DFT results

Q: What does MACE-MPA-0 (machine-learned potential) give for W7Ag (Cmmm)?
A: The cell volume per atom is 16.2 Å³ per atom.

Task: estimate the BEEF-vdW result for monoclinic Sr2CuAgZn (Cm).
Answer: cell volume per atom 27.1 Å³ per atom

Q: What does PET-OMat-S (machine-learned potential) give for CaLaIr4As4 (P4/mmm)?
A: The cell volume per atom is 19.5 Å³ per atom.

Task: estimate the r2SCAN+rVV10 result for monoclinic MoCrAs2P2 (Cm).
Answer: cell volume per atom 14.7 Å³ per atom

Q: What does r²SCAN give for triclinic Al3Sc6InGa2N12 (P-1)?
A: The cell volume per atom is 10.4 Å³ per atom.

Q: What does GGA-PBEsol give for tetragonal MgCu2Zn4 (I4/mmm)?
A: The cell volume per atom is 14.0 Å³ per atom.

Q: What does r2SCAN+D3(BJ) give for TiSn2TaS8 (P2/m)?
A: The cell volume per atom is 21.6 Å³ per atom.

Task: estimate the GGA-PBEsol result for scheelite-type GdVO4.
Answer: cell volume per atom 12.0 Å³ per atom
In experiments on GdVO4 (I41/amd), the volume is 13.63 Å³/atom (diffraction).

Q: What does r2SCAN+rVV10 give for monoclinic RhPtAg (P2/m)?
A: The cell volume per atom is 15.1 Å³ per atom.

Q: What does r2SCAN+SOC give for TaW2Mo (Immm)?
A: The cell volume per atom is 16.3 Å³ per atom.

Task: estimate the GGA-PBEsol result for Zr5NbB4C (C2/m).
Answer: cell volume per atom 14.6 Å³ per atom

Task: estimate the PET-MAD-S 1.6+D3(BJ) (machine-learned potential) result for rhombohedral CrS2 (R3m).
Answer: cell volume per atom 16.5 Å³ per atom

Task: estimate the r²SCAN result for Ti4C2GeSn (P-6m2).
Answer: cell volume per atom 14.1 Å³ per atom

Task: estimate the GGA-PBEsol result for rhombohedral BaMg2Au (R3m).
Answer: cell volume per atom 29.0 Å³ per atom

Task: estimate the r²SCAN result for Cd5S3Te2 (Imm2).
Answer: cell volume per atom 28.9 Å³ per atom

Task: estimate the vdW-DF-cx result for monoclinic AlNbO4 (C2/c).
Answer: cell volume per atom 9.5 Å³ per atom

Q: What does HSE give for cubic Hg4PoTe3 (Pm-3m)?
A: The cell volume per atom is 28.6 Å³ per atom.

Q: What does GGA-PBEsol give for cubic MnFeAl2 (Fm-3m)?
A: The cell volume per atom is 12.0 Å³ per atom.

Task: estimate the r²SCAN result for monoclinic ScNbFeSi2 (C2/m).
Answer: cell volume per atom 15.1 Å³ per atom

Task: estimate the GGA-PBEsol result for orthorhombic Ni4InSb (Cmcm).
Answer: cell volume per atom 13.9 Å³ per atom

Task: estimate the rev-vdW-DF2 result for TaMo2Se3S3 (Cm).
Answer: cell volume per atom 19.6 Å³ per atom

Q: What does GGA-PBEsol give for orthorhombic perovskite KNbO3?
A: The cell volume per atom is 12.8 Å³ per atom.
Experimentally, it has a volume of 12.94 Å³/atom (diffraction).

Q: What does PET-OMat-S+D3(BJ) (machine-learned potential) give for Mg3SeTe2 (Cm)?
A: The cell volume per atom is 30.4 Å³ per atom.

Q: What does PET-MAD-S 1.6 (machine-learned potential) give for monoclinic Sc2BiTe (C2/m)?
A: The cell volume per atom is 26.3 Å³ per atom.